ZrTaIr2SnSb (P-4m2, No. 115); r2SCAN meta-GGA; shear modulus: 79 GPa; Young's modulus E: 206 GPa
K2Na3In4I9 (I4/mmm, No. 139); r2SCAN+rVV10; shear modulus: 6 GPa; Young's modulus E: 17 GPa
PdAs2 (Pa-3); r2SCAN meta-GGA; shear modulus: 65 GPa; Young's modulus E: 166 GPa
BaGe4O9 (Pnc2, No. 30); r2SCAN meta-GGA; shear modulus: 46 GPa; Young's modulus E: 118 GPa
AcSn3 (P6_3/mmc, No. 194); r2SCAN meta-GGA; shear modulus: 19 GPa; Young's modulus E: 50 GPa
Sc11Nb3O24 (P1); r2SCAN meta-GGA; shear modulus: 81 GPa; Young's modulus E: 212 GPa
Pt4Cu5 (I4/mmm, No. 139); r2SCAN meta-GGA; shear modulus: 64 GPa; Young's modulus E: 175 GPa
MnGe2O6 (P42/mnm); r2SCAN+U; shear modulus: 144 GPa; Young's modulus E: 363 GPa
Ti7Ir6Pt3N3 (Pm-3m, No. 221); r2SCAN meta-GGA; shear modulus: 137 GPa; Young's modulus E: 353 GPa
Ni2Sc2O7 (Fd-3m, No. 227); r2SCAN meta-GGA; shear modulus: 138 GPa; Young's modulus E: 347 GPa
ZnHfN2 (Pm); r2SCAN meta-GGA; shear modulus: 76 GPa; Young's modulus E: 201 GPa
MoC (P4_2mc, No. 105); r2SCAN meta-GGA; shear modulus: 255 GPa; Young's modulus E: 621 GPa
double perovskite Ba2MnMoO6; r2SCAN+U; shear modulus: 68 GPa; Young's modulus E: 175 GPa
CsKHf4Sb4ON (P4/mmm, No. 123); r2SCAN meta-GGA; shear modulus: 28 GPa; Young's modulus E: 69 GPa
Mg2Rh2Hg (Cmcm, No. 63); DFT-LDA; shear modulus: 47 GPa; Young's modulus E: 127 GPa
W2Pd (C2/m, No. 12); r2SCAN meta-GGA; shear modulus: 99 GPa; Young's modulus E: 264 GPa
RhCuGa2 (P4222); r2SCAN+rVV10; shear modulus: 65 GPa; Young's modulus E: 172 GPa
Tl4CaTe3 (I4/mcm, No. 140); r2SCAN+rVV10; shear modulus: 17 GPa; Young's modulus E: 44 GPa
Mg2Ir5AlB2 (P4/mbm); r2SCAN meta-GGA; shear modulus: 125 GPa; Young's modulus E: 318 GPa
CsHf10RhZn3Bi4 (P4mm); r2SCAN meta-GGA; shear modulus: 25 GPa; Young's modulus E: 64 GPa
Mn(SeO3)(SeO4) (P-3); r2SCAN+U+rVV10; shear modulus: 31 GPa; Young's modulus E: 72 GPa
Mg8MoSn7Sb15I (P1, No. 1); r2SCAN+rVV10; shear modulus: 14 GPa; Young's modulus E: 37 GPa
Gd2Ir3Si (R-3m, No. 166); r2SCAN meta-GGA; shear modulus: 69 GPa; Young's modulus E: 184 GPa
ZrTe3 (C2/m, No. 12); r2SCAN+D4; shear modulus: 23 GPa; Young's modulus E: 56 GPa
Tm4GaTe3 (P2/c, No. 13); DFT (PBEsol); shear modulus: 37 GPa; Young's modulus E: 93 GPa
Mn4Rh3Te4 (R3m); r2SCAN meta-GGA; shear modulus: 28 GPa; Young's modulus E: 75 GPa
Si15C12N4 (I-43m, No. 217); r2SCAN meta-GGA; shear modulus: 180 GPa; Young's modulus E: 423 GPa
Ti2AuN (P4/nmm); r2SCAN meta-GGA; shear modulus: 82 GPa; Young's modulus E: 212 GPa
HgNi15TiSi7O32 (Cm, No. 8); r2SCAN+U; shear modulus: 91 GPa; Young's modulus E: 237 GPa
ordered Sn0.125Ge0.75Si0.125 (P-42m, No. 111); r2SCAN+rVV10; shear modulus: 50 GPa; Young's modulus E: 122 GPa
LaGaSe3 (Pnma, No. 62); r2SCAN meta-GGA; shear modulus: 33 GPa; Young's modulus E: 85 GPa
w-BAs; r2SCAN meta-GGA; shear modulus: 139 GPa; Young's modulus E: 314 GPa; vs expt.: BAs (cubic, F-43m): Young's modulus 388 GPa (single crystal); BAs (zinc blende, F-43m): shear modulus 128 GPa (single crystal, from measured elastic constants)